How well do first-principles methods describe beryllonite (NaBePO4)?

Volume. Calculations give 10.73 Å³/atom with PBE+D3, 10.53 Å³/atom with HSEsol, 10.26 Å³/atom with DFT-LDA, 10.47 Å³/atom with r2SCAN+D3, 10.37 Å³/atom with HSE06+D3, 11.14 Å³/atom with GGA-PBE, 10.78 Å³/atom with PBE0, 10.78 Å³/atom with GGA-PBEsol, 10.79 Å³/atom with HSE06 hybrid DFT, 10.59 Å³/atom with r2SCANh, 10.53 Å³/atom with r2SCAN+D4, 10.49 Å³/atom with r2SCAN0, 10.66 Å³/atom with r2SCAN meta-GGA and 10.71 Å³/atom with revPBE+D3. In the lab it is 10.74 Å³/atom (diffraction) and 10.65 Å³/atom (diffraction).